First-principles data

orthorhombic BaTiO₃ (+2% biaxial strain in the (001) plane) was studied in DFT-PBEsol, where its unit cell dimension a equals 4.034 Å, its cell parameter along the b axis equals 5.768 Å, its unit-cell parameter c equals 5.618 Å, its density ρ equals 5.925 g/cm³, its mean nearest-neighbor separation equals 2.072 Å and its min. Ba–1NN distance equals 2.730 Å. In experiments on BaTiO3 (Amm2), a = 3.99, b = 5.669, c = 5.682 Å (diffraction, on the paper's own axes). In experiments on unstrained BaTiO3 (perovskite, P4mm), the density is 6.02 g/cm³.
Within DFT (r2SCAN), RbAgO [#139] (-1% biaxial strain in the (100) plane) is found to have an energy relative to the unstrained structure of 0.952 meV per atom and an average in-plane normal stress (+ tensile, − compressive) of -0.543 GPa.
TaWTe₄ [#187] was studied in rev-vdW-DF2, where its average volume per atom equals 26 A^3/atom.
Within DFT-PBE, AlTiO₃ [#156] is found to have a maximum atom-resolved spin moment of 1.004 μB.
Zn₂STe [#156] was studied in DFT (LDA), where its effective mass of electrons equals 0.11 m0.
FeCo₃ [#25] was studied in DFT-PBE, where its average volume per atom equals 11 A^3/atom.
Within DFT (LDA), In₂AuSn [#164] is found to have a density of states N(E) averaged over approximately EF ± 0.2 eV of 0.458 states/eV per atom and an average Fermi velocity of 9.038 10⁵ m/s.
Ge₂SbAlTe₅ [#156] (at 0.5 GPa) was studied in rev-vdW-DF2, where its average volume per atom equals 28 A^3/atom.
gamma-Si₃N₄ [#227] was studied in DFT-PBEsol, where its static dielectric constant κ equals 13. When Si3N4 (amorphous) is measured, the static permittivity is 7.5 (298 K).
Hf₂ZrTaSi₄ [#25] was studied in RPBE, where its density of states N(E) averaged over approximately EF ± 0.2 eV equals 0.443 states/eV per atom.
In₃PSb₂ [#119] (+1.5% biaxial strain in the (001) plane) was studied in DFT-PBEsol, where its calculated VBM–CBM gap equals 0.0 eV.
Within DFT-PBEsol, CuAu-ordered InGaSb₂ [#115] is found to have an average volume per atom of 32 A^3/atom.